Computed values

crystal & symmetry & experimental value & theory & average volume per atom [Å3/atom] \\
\hline
CsCl-type RhSc & - & volume = 16.45 Å³/atom (diffraction) & rVV10 & 17.1 \\
LiEuPSe4 & Ama2 & - & DFT-PBEsol & 24.2 \\
cubic lanthanum dihydride & - & volume = 15.17 Å³/atom (diffraction) & r²SCAN+rVV10 & 15.0 \\
klockmannite CuSe & P63/mmc & volume = 19.31 Å³/atom (diffraction) & MS2 & 19.6 \\
zinc-blende indium monoarsenide & F-43m, No. 216 & volume = 27.79 Å³/atom (diffraction) & r²SCAN+rVV10, at 300 K with vibrations & 28.3 \\
CuAl2-type NiZr$_{2}$ & - & volume = 18.32 Å³/atom (diffraction) & r²SCAN0 & 18.6 \\
CeSn3 & Pm-3m & volume = 26.14 Å³/atom (diffraction) & optB86b-vdW & 25.8 \\
KTaO3 & Pm-3m & volume = 12.69 Å³/atom (298 K, diffraction) & BEEF-vdW & 13.1 \\